| Crystal | Symmetry | Case | Functional | Volume per atom [Å^3/atom] | experiment |
|---|---|---|---|---|---|
| NbAs | I41md | -2% biaxial strain in the (110) plane | r2SCAN+rVV10 | 17.1 | unstrained NbAs (I41md): volume 17.39 Å³/atom (diffraction) |
| ordered Ga0.6Al0.4P0.4Sb0.6 | R3m | - | MACE-MPA-0 (machine-learned potential) | 25.7 | - |
| Y2VAsO8 | I-4m2 | - | r²SCAN | 13.3 | - |
| ScZrBi | I4/mmm | - | GGA-PBEsol | 23.4 | - |
| TiMo5 | Cmmm | - | PET-OMat-S (machine-learned potential) | 15.7 | - |
| AgBa2O6Re | Fm-3m | - | vdW-DF3-opt2 | 15.1 | - |
| BiCsF6Rb2 | R3 | under biaxial strain of +0.5% in the (0001) plane | PET-MAD-S 1.6 (machine-learned potential) | 23.4 | - |
| Al2CuYZn | I4mm | - | DFT-LDA | 16.8 | - |